DFT results

Compound & Space group & Case & experiment & Functional & Magnetic moment [Bohr magnetons per atom] \\
\hline
BaAgVTe3 & P21/m & (010) surface, 8.5 Å film & - & r²SCAN & 0.33 \\
MnNi₃ & R-3m & - & Ni0.75Mn0.25 (Pm-3m): saturation moment per atom = 1.02 μB (atomically ordered) & HSE & 1.49 \\
calcium iridate (CaIrO₃) & R-3 & - & CaIrO3 (Cmcm): saturation moment per atom = 0.008 μB (polycrystal, 5 K, SQUID magnetometry) & PBEsol+SOC & 0.09 \\
CaFeO₂Br & C2/m & - & - & r²SCAN & 1.00 \\